Simulation summary

Within DFT (r2SCAN), trigonal MnFe3SiSe2Cl2 (space group P3m1, no. 156) (remark: the magnetic order is undecided) is found to have a net magnetization of 1.32 μB per atom.
Within DFT (r2SCAN), trigonal CsTi24O6N21 (space group P-31m, no. 162) (face: (2 -1 6)) is found to have a weighted surface energy γ̄ (Wulff shape) of 0.63 J/m², a fractional area of the dominant set of symmetry-equivalent faces on the Wulff polyhedron of 65 %, a flatness of the minimum-surface-energy crystal shape of 4.22, an elongation of the equilibrium morphology of 1, a sphericity Ψ of the equilibrium particle shape of 0.62 and a formation energy of a 5 nm nanoparticle of -2.081 eV/atom.
Within DFT (r2SCAN), the (100) surface of CaSeO3 (space group P21/c) is found to have an E_surf of 0.26 J/m².
Within DFT (r2SCAN), anatase-type ZrO2 (space group I41/amd) is found to have a bulk elastic modulus of 185 GPa. In experiments on ZrO2 (P21/c), the bulk modulus is 159 GPa (powder, 298 K, synchrotron X-ray diffraction under hydrostatic pressure).
Within HSE06+D3, monoclinic TlIn3O3(OH)5F (space group Cm, no. 8) is found to have a theoretical E_gap of 2.91 eV.
tetragonal MgIn5 (space group I4/mcm, no. 140) was studied in r2SCAN+rVV10, where its net magnetization equals 0.00 μB per atom.
Within DFT (r2SCAN), rhombohedral Sc2Te2Se (space group R-3m, no. 166) is found to have a bulk elastic modulus of 24 GPa.
cubic Bi25BO40 (space group P23, no. 195) was studied in DFT (r2SCAN), where its net magnetization equals 0.00 μB per atom.
Within DFT (r2SCAN), monoclinic Lu3ThV4O12 (space group Pm, no. 6) is found to have a bulk elastic modulus of 195 GPa.
Within r2SCAN+rVV10, an α-quartz BeF2(01-11) slab is found to have an E_surf of 0.94 J/m².
triclinic Zn23N16 (space group P1, no. 1) was studied in DFT (r2SCAN), where its E_f equals 0.03 eV/atom.
orthorhombic K2Si2O5 (space group Cmme, no. 67) was studied in hybrid DFT (HSE06), where its theoretical lowest direct bandgap equals 5.96 eV.
Within r2SCAN+rVV10, cubic Ni2Cu2Zn3Ge (space group Pn-3m, no. 224) is found to have a G-modulus of 44 GPa and an elastic modulus (E) of 122 GPa.
Within DFT (r2SCAN), tetragonal La5Si2HI (space group I4/mcm, no. 140) is found to have a crystallographic density Dx of 5.81 g/cm^3, a ΔE vs. competing phases of 97 meV atom⁻¹ and a cohesive energy per atom of 4.38 eV/atom.
triclinic CsSeS (space group P-1, no. 2) was studied in r2SCAN+rVV10, where its volume per atom equals 34.7 Å^3/atom.
Within DFT (r2SCAN), tetragonal Ti6C2O (space group P4_2/mnm, no. 136) is found to have an E_f of -1.18 eV/atom.
Within hybrid DFT (HSE06), orthorhombic SeO2 (space group Ama2, no. 40) is found to have a theoretical E_gap of 4.99 eV.
scheelite-type PbMoO4 was studied in G0W0 from r2SCAN (with r2SCAN's spin-orbit coupling added), where its theoretical minimum direct band gap (G0W0+SOC) equals 4.26 eV and its theoretical G0W0+SOC direct–fundamental gap difference equals 0.14 eV.
monoclinic HgPtS2 (space group P2_1/c, no. 14) was studied in r2SCAN+rVV10, where its G-modulus equals 24 GPa and its elastic modulus (E) equals 63 GPa.
Within DFT (r2SCAN), triclinic Ca12Ga8Al3Si12AsN36 (space group P1, no. 1) is found to have a G-modulus of 85 GPa and an elastic modulus (E) of 218 GPa.
Within r2SCAN+rVV10, a tetragonal LiCuAl2Te4(101) slab (space group I-4, no. 82) is found to have an E_surf of 0.51 J/m².
a rhombohedral Rh5Pd3Sn2(0001) slab (space group R-3m, no. 166) was studied in DFT (r2SCAN), where its work function φ equals 4.74 eV.
Within DFT (r2SCAN), cubic Li26YAu27 (space group Pm-3m, no. 221) is found to have a net magnetization of 0.00 μB per atom.
monoclinic LaAuI2 (space group C2/m, no. 12) was studied in hybrid DFT (HSE06), where its theoretical E_gap equals 1.90 eV.
Within DFT (r2SCAN), Mg3NiTi4O12 (space group R-3) (remark: the magnetic order is undecided) is found to have a largest atomic magnetic moment of 1.63 Bohr magnetons, a magnetic polarization J of 0.11 T and an energy of the lowest non-ferromagnetic order relative to the ferromagnetic state of -1 meV per magnetic atom.
VOsIrZn (space group F-43m) (temperature: 1600) was studied in PET-MAD, where its difference between the highest and lowest coefficients of linear thermal expansion along the lattice axes over 300–1600 K, from molecular dynamics with a universal machine-learning interatomic potential equals 0.0 ppm/°C.
triclinic RbTlCa6Nb16O32 (space group P1, no. 1) was studied in DFT (r2SCAN), where its volume per atom equals 13.2 Å^3/atom.
tetragonal CsKLi4Se2S (space group P4/nmm, no. 129) was studied in hybrid DFT (HSE06), where its E_f equals -1.32 eV/atom.
Within hybrid DFT (HSE06), monoclinic Ba5Sn2O9 (space group C2/m, no. 12) is found to have a theoretical E_gap of 3.68 eV.
CaHf8O17 (space group R3) was studied in hybrid DFT (HSE06), where its theoretical E_gap equals 6.15 eV.
Within DFT (r2SCAN), hexagonal Zn2ScGaO5 (space group P6_3/mmc, no. 194) is found to have a donor level depth EC − ED (hydrogenic model) of 35.3 meV, a hydrogenic donor radius of 15.6 Å and an ε_static (point-charge screening) of 12.9.
Within r2SCAN+rVV10, orthorhombic ordered Hf0.5Ti1.5N (space group Amm2, no. 38) is found to have a net magnetization of 0.00 μB per atom.